Computed values

AlN (aluminum nitride) (F4̄3m) by PET-OMat-S+D3(BJ) (machine-learned potential) → Hill shear modulus 126.7 GPa, VRH-averaged elastic modulus E 313.4 GPa, c11 297.0 GPa, c12 148.9 GPa, c44 181.5 GPa, Hill-averaged Poisson ratio 0.236; vs observed: AlN (P63mc): shear modulus = 131 GPa, Young's modulus = 340 GPa (ceramic, 98% AlN), Poisson's ratio = 0.24 (ceramic, 298 K, hot-pressed)
MoGeSi (Pnma), neutral Hᵢ, 24-atom supercell, elemental reference states by GGA-PBE (remark: doubtful: it includes the strain energy of another functional's geometry) → E_form 0.84 eV
CuAl2-type Ta₂Ni(101), film 3.8 angstroms in thickness by GGA-PBE → surface energy σ 2.62 J/m2
BiSbSeTe₂ (P2₁/m), sheet, 2L by PBE+D3(BJ) → cleaving energy 0.43 J/m2
CuTaS3 (Pnma), (001) surface, 11.7 Å film by GGA-PBEsol → EA 5.18 eV
beta-silicon nitride by PBE+D3(BJ) (remark: doubtful: it includes the strain energy of another functional's geometry) → ΔHf -1.21 eV atom⁻¹; vs observed: formation enthalpy = -828 kJ/mol, or -1.226 eV/atom (powder, 298.15 K, fluorine combustion calorimetry)
GeSiO₄ (P4̄2₁m) by SevenNet-l3i5 (machine-learned potential) → average volume per atom 8.8 Å³/atom
Ce₂ZrS₆ (P3̄m1), Y_Ce, 1 of 8 replaced by r2SCAN meta-GGA → substitution energy E_sub 0.70 eV
NbW2Si6 (C2/m), (100) surface, 16.0 Å film by GGA-PBE → average nearest-neighbour interatomic distance 2.593 Å, z_max − z_min of the slab's atomic positions 14.41 Å, minimum distance between any two atoms 2.513 Å
InN, (110) film, about 11 Å thick, with Al for the outermost In by GGA-PBEsol → EA 4.98 eV
PrOCl (P4/nmm) by DFT-LDA → calculated Eg 0.00 eV
Al₆AsP₅ (P31m) by GFN1-xTB (tight binding) → Hill shear modulus 36.04 GPa, VRH-averaged elastic modulus E 92.14 GPa, max. Γ phonon freq. (computed cell) 387.5 cm⁻¹, mixing energy relative to AlP and AlAs in the P63mc structure -16.72 meV/atom
Mg5Zn3Se6Te2 (P1) by PET-OMat-S+D3(BJ) (machine-learned potential) → average volume per atom 26.2 Å³/atom
HfZrGe₂O₈ (I4̄) by GGA-PBE → mixing energy relative to HfGeO₄ and ZrGeO₄ in the I41/a structure 0.320 meV/atom
InGaAl4N6 (Cm), neutral Al vacancy (site 3 of 4), 24-atom cell by GGA-PBEsol (remark: doubtful: the moment doesn't fit the electron count, so bands are partly filled on this k-mesh) → net μ_spin per cell 2.506 μB, largest local spin magnetic moment μ_spin 0.495 μB
Sr₂SnS₄ (Ama2) by DFT-LDA → calculated largest Eg near the Fermi energy 2.457 eV, calculated HOMO-LUMO energy gap ΔEHL 2.457 eV
SnSiO4 (Cmmm), neutral O vacancy (3-fold site), under +0.8% of biaxial strain in the (001) plane ({001} on the underlying tetragonal axes), 24-atom cell by GGA-PBEsol → calculated largest Eg near the Fermi energy 2.192 eV, calculated HOMO-LUMO energy gap ΔEHL 2.192 eV
RuO2 (P42/mnm), (001) surface, 20.1 Å film by SevenNet-l3i5 (machine-learned potential) → surface energy σ 2.03 J/m2
TaNbC₂(100) (C2/m), film 6.3 angstroms in thickness by GGA-PBEsol → density of states within about 0.2 eV of the Fermi energy 0.426 states/eV per atom
Co (Fm-3m), (001) surface, 8.7 Å film by r2SCAN meta-GGA → density of states within about 0.2 eV of the Fermi energy 0.665 states/eV per atom, spin polarization near the Fermi level -61.74 %, largest local spin magnetic moment μ_spin 2.026 μB
CaMg₂AsN (C2/m) by DFT-LDA → effective mass of electrons 0.18 m_e
LuTaO₄ (lutetium tantalate) (Pc) by SevenNet-0 (machine-learned potential) → Hill shear modulus 57.09 GPa, VRH-averaged elastic modulus E 149.4 GPa, Hill-averaged Poisson ratio 0.308, aggregate compressional wave velocity VP 4.673 km s⁻¹, polycrystalline shear wave velocity 2.461 km s⁻¹, Debye temperature (elastic) 354.6 K
NbTi₃C₄ (R3̄m), N_C (next to 6 Ti), 1 of 16 replaced by SCAN (remark: doubtful: it includes the strain energy of another functional's geometry) → substitution energy E_sub -2.09 eV
ScInAlN3 (P3m1) by SevenNet-0+D3(BJ) (machine-learned potential) → lowest zone-center optical phonon frequency (negative if imaginary) 129.6 cm⁻¹